Simulation summary

BaCdHSb [P3m1]; HSE06 hybrid DFT; calculated band gap E_g: 1.6 eV
GeRb2S2 [P21/m]; r2SCAN+rVV10; calculated band gap E_g: 0.0 eV
Cl3H2Li [C2/c]; r2SCAN meta-GGA; calculated band gap E_g: 6.5 eV
BaO9Si3Ti [P63]; HSE06 hybrid DFT; calculated band gap E_g: 5.3 eV
AlC2LiN4 [C222]; rev-vdW-DF2; calculated band gap E_g: 4.3 eV
SmCuO2 [R-3m]; HSE06 hybrid DFT (remark: 4f levels left out); calculated band gap E_g: 3.9 eV
AlLiSi2Sr2 [Ibam]; r2SCAN meta-GGA; calculated band gap E_g: 0.0 eV
Al2CF2 [P3m1]; HSE06 hybrid DFT; calculated band gap E_g: 1.8 eV
BaGaOSb [Pmn21]; HSE06 hybrid DFT; calculated band gap E_g: 1.6 eV
ScIrAl2 [Fm-3m]; DFT (PBE); calculated band gap E_g: 0.0 eV
NiCd4 [Im-3m]; r2SCAN meta-GGA; calculated band gap E_g: 0.0 eV
F6PbZr [P2/c]; HSE06 hybrid DFT; calculated band gap E_g: 6.6 eV
BiNb2O8Y [P2]; HSE06 hybrid DFT; calculated band gap E_g: 3.7 eV
O3PbSn [R-3]; HSE06 hybrid DFT; calculated band gap E_g: 4.3 eV; vs experiment: O3PbSn (Fd-3m): band gap 2.8 eV (powder, UV-vis diffuse reflectance)
PtYZn [Pnma]; r2SCAN+rVV10; calculated band gap E_g: 0.0 eV
HLaOSe [P21/m]; HSE06 hybrid DFT; calculated band gap E_g: 3.3 eV
BO3Tl [R-3c], start: HSE06; G0W0@HSE06 with spin-orbit coupling; calculated band gap E_g: 3.0 eV
Cs2P6Sr [P6/m], start: r²SCAN; GW (G0W0@r2SCAN); calculated band gap E_g: 1.8 eV
MoO12Rb6W2 [C2/m]; r2SCAN meta-GGA; calculated band gap E_g: 4.9 eV
Cs2HgO [R3m]; HSE06 hybrid DFT; calculated band gap E_g: 0.6 eV
LuSnZn [P63/mmc]; r2SCAN meta-GGA; calculated band gap E_g: 0.0 eV
B2KNbO6 [Pmn21]; r2SCAN meta-GGA; calculated band gap E_g: 3.9 eV
cubic RbClO4 [F-43m]; HSE06 hybrid DFT; calculated band gap E_g: 7.2 eV
SnBrF3 [P4/nmm]; HSE06 hybrid DFT; calculated band gap E_g: 2.7 eV